Simulation summary

Within PET-OMat-S (machine-learned potential), Be3Mg2SSe4 (R3m) is found to have a modulus of rigidity (Hill average) of 23.73 GPa, an E_Hill of 62.74 GPa, a second-order elastic constant C11 of 98.31 GPa, a second-order elastic constant C12 of 35.75 GPa, a second-order elastic constant C13 of 30.97 GPa and a second-order elastic constant C33 of 141.9 GPa.
Within DFT (r2SCAN), brookite TiO2 (Pbca) is found to have a volume per atom of 10.8 Å^3/atom. Experiment gives it a volume of 10.72 Å³/atom (diffraction).
Within DFT (r2SCAN), ZnHg5S2Te4 (P3m1) (+2% [1-100] uniaxial strain) is found to have a strain energy of 1.412 meV/atom and a uniaxial stress (tension positive) of 0.794 GPa.
Within WC, ScPt2Cu (P4/mmm) is found to have a ΔEf of -0.92 eV/atom.